{"formula": "tetragonal YTiGe", "sg": "P4/nmm", "xc": "PET-OMAD-S (machine-learned potential)", "remark": "without LO-TO splitting", "ω_max(Γ) [cm-1]": 260}
{"formula": "trigonal CaTa2O6", "sg": "P-31m", "xc": "DFT-PBEsol", "remark": "without LO-TO splitting", "ω_max(Γ) [cm-1]": 746}
{"formula": "Cd3HgS2Se2", "sg": "R3m", "case": "+1.12% shear strain between [0001] and [11-20]", "xc": "DFT-HSE06", "remark": "without LO-TO splitting", "ω_max(Γ) [cm-1]": 283}
{"formula": "monoclinic Na2Se5", "sg": "C2/m", "xc": "DFT-PBEsol", "remark": "without LO-TO splitting", "ω_max(Γ) [cm-1]": 233}
{"formula": "rhombohedral CaB2HfO6", "sg": "R-3c", "xc": "SevenNet-l3i5 (machine-learned potential)", "remark": "without LO-TO splitting", "ω_max(Γ) [cm-1]": 1201}
{"formula": "trigonal TaMo3Se7Te", "sg": "P3m1", "xc": "rVV10", "remark": "without LO-TO splitting", "ω_max(Γ) [cm-1]": 319}
{"formula": "rhombohedral Pb3ZnSe2Te2", "sg": "R-3m", "xc": "PET-OMAD-S (machine-learned potential)", "remark": "without LO-TO splitting", "ω_max(Γ) [cm-1]": 145}
{"formula": "hexagonal LiCaP", "sg": "P-62m", "xc": "DFT-PBEsol", "remark": "without LO-TO splitting", "ω_max(Γ) [cm-1]": 398}
{"formula": "rhombohedral ordered Ge0.625Si0.375", "sg": "R3m", "case": "+1.2% uniaxial strain along [11-20]", "xc": "HSEsol", "remark": "without LO-TO splitting", "ω_max(Γ) [cm-1]": 420}
{"formula": "hexagonal NbCu2", "sg": "P6/mmm", "case": "at 12 GPa", "xc": "DFT-r2SCAN", "remark": "without LO-TO splitting", "ω_max(Γ) [cm-1]": 276}
{"formula": "CaPb3Se4", "sg": "Cmmm", "xc": "DFT-PBEsol", "remark": "without LO-TO splitting", "ω_max(Γ) [cm-1]": 177}
{"formula": "hexagonal Zr2GeN", "sg": "P63/mmc", "xc": "DFT-PBEsol", "remark": "without LO-TO splitting", "ω_max(Γ) [cm-1]": 537}
{"formula": "rhombohedral ordered Hg0.2Zn0.8Se0.4Te0.6", "sg": "R3m", "xc": "DFT-PBEsol", "remark": "without LO-TO splitting", "ω_max(Γ) [cm-1]": 227}
{"formula": "orthorhombic La2PdIrIn4", "sg": "Amm2", "xc": "PET-OMAD-S (machine-learned potential)", "remark": "without LO-TO splitting", "ω_max(Γ) [cm-1]": 158}
{"formula": "hexagonal ordered Si0.5Ge0.5", "sg": "P63mc", "xc": "PET-OMat-S (machine-learned potential)", "remark": "without LO-TO splitting", "ω_max(Γ) [cm-1]": 398, "experiment": "Si0.5Ge0.5 (diamond-type random alloy, Fd-3m): highest zone-centre phonon 490 cm⁻¹ (film, 300 K, Raman scattering)"}
{"formula": "Na2TlNbO4", "sg": "I-42m", "xc": "DFT-r2SCAN", "remark": "without LO-TO splitting", "ω_max(Γ) [cm-1]": 806}
{"formula": "CdHg4S2Se3", "sg": "Imm2", "xc": "DFT-PBEsol", "remark": "without LO-TO splitting", "ω_max(Γ) [cm-1]": 252}
{"formula": "cubic Mg6In2N", "sg": "Fm-3m", "xc": "WC", "remark": "without LO-TO splitting", "ω_max(Γ) [cm-1]": 436}
{"formula": "rhombohedral Sc3Ga2Al2N7", "sg": "R-3m", "xc": "DFT-r2SCAN", "remark": "without LO-TO splitting", "ω_max(Γ) [cm-1]": 754}
{"formula": "rhombohedral Ca2BN2H", "sg": "R-3m", "xc": "PET-MAD-S 1.6 (machine-learned potential)", "remark": "without LO-TO splitting", "ω_max(Γ) [cm-1]": 1742}
{"formula": "monoclinic InGa3Al2N6", "sg": "Cm", "xc": "DFT-PBEsol", "remark": "without LO-TO splitting", "ω_max(Γ) [cm-1]": 743}
{"formula": "orthorhombic BeBr2", "sg": "Ibam", "xc": "rev-vdW-DF2", "remark": "without LO-TO splitting", "ω_max(Γ) [cm-1]": 581, "experiment": "highest zone-centre phonon 585 cm⁻¹ (powder, Raman spectroscopy)"}
{"formula": "monoclinic CaMo2O5", "sg": "P21/m", "case": "+3% biaxial strain in the (100) plane, other dimensions held", "xc": "PET-MAD-S 1.6 (machine-learned potential)", "remark": "without LO-TO splitting", "ω_max(Γ) [cm-1]": 803}
{"formula": "RhPdCuAl", "sg": "F-43m", "case": "+1% biaxial strain in the (111) plane", "xc": "PET-OMAD-S (machine-learned potential)", "remark": "without LO-TO splitting", "ω_max(Γ) [cm-1]": 294}
{"formula": "trigonal ordered LuIn1.5Ga1.5N4", "sg": "P3m1", "xc": "DFT-PBEsol", "remark": "without LO-TO splitting", "ω_max(Γ) [cm-1]": 685}
{"formula": "SbTe5", "sg": "P2/m", "case": "+1% biaxial strain in the (001) plane", "xc": "DFT (LDA)", "remark": "without LO-TO splitting", "ω_max(Γ) [cm-1]": 143}
{"formula": "AgAsSnS4", "sg": "Imma", "xc": "PET-OMAD-S (machine-learned potential)", "remark": "without LO-TO splitting", "ω_max(Γ) [cm-1]": 333}
{"formula": "tetragonal CsRbCaCl4", "sg": "I4mm", "xc": "AM05", "remark": "without LO-TO splitting", "ω_max(Γ) [cm-1]": 262}
{"formula": "rhombohedral LaLiSTe", "sg": "R-3m", "xc": "DFT-HSE06", "remark": "without LO-TO splitting", "ω_max(Γ) [cm-1]": 313}
{"formula": "MgTiPtZn", "sg": "F-43m", "xc": "DFT-PBEsol", "remark": "without LO-TO splitting", "ω_max(Γ) [cm-1]": 300}
{"formula": "orthorhombic AgMg3Zn2", "sg": "Amm2", "xc": "DFT-PBEsol", "remark": "without LO-TO splitting", "ω_max(Γ) [cm-1]": 298}
{"formula": "Ga3AlN3As", "sg": "R3m", "xc": "DFT-r2SCAN", "remark": "without LO-TO splitting", "ω_max(Γ) [cm-1]": 579}